{"compound": "MnCoTe", "space_group": "F-43m", "method": "r2SCAN meta-GGA", "mean atomic volume [Å³/atom]": 16.6}
{"compound": "NiAu3", "space_group": "P4/mmm", "method": "revTPSS", "mean atomic volume [Å³/atom]": 15.3}
{"compound": "HfTiRuPtSb2", "space_group": "Cc", "system": "+2.4% uniaxial strain along [010]", "method": "r2SCAN+rVV10", "mean atomic volume [Å³/atom]": 20.2}
{"compound": "ZnRuMg", "space_group": "Imma", "method": "PET-OMat-S (machine-learned potential)", "mean atomic volume [Å³/atom]": 16.1}
{"compound": "AlVC₂", "space_group": "P3m1", "method": "DFT (PBEsol)", "mean atomic volume [Å³/atom]": 10.7}
{"compound": "B₁₂SiC", "space_group": "R3m", "method": "r2SCAN meta-GGA", "mean atomic volume [Å³/atom]": 8.0}
{"compound": "MnCuYGe₂", "space_group": "I-4m2", "system": "+0.75% uniaxial deformation along [110]", "method": "HSE06 hybrid DFT", "mean atomic volume [Å³/atom]": 18.0}
{"compound": "InTlSr₂Br₅Cl", "space_group": "P1", "method": "vdW-DF-cx", "mean atomic volume [Å³/atom]": 36.9}
{"compound": "GaAlNi₂", "space_group": "P4/mmm", "method": "PET-OMat-S (machine-learned potential)", "mean atomic volume [Å³/atom]": 12.2}
{"compound": "B₃Al₄P₃As₄", "space_group": "R3m", "method": "PET-OMAD-S (machine-learned potential)", "mean atomic volume [Å³/atom]": 17.8}
{"compound": "chalcopyrite BeSiN₂", "space_group": "I-42d", "method": "PET-OMAD-S (machine-learned potential)", "mean atomic volume [Å³/atom]": 8.3, "expt.": "BeSiN2 (Pna21): volume = 8.36 Å³/atom (diffraction)"}
{"compound": "B₅Al₂P₄As₃", "space_group": "R3m", "method": "GFN1-xTB (tight binding)", "mean atomic volume [Å³/atom]": 14.9}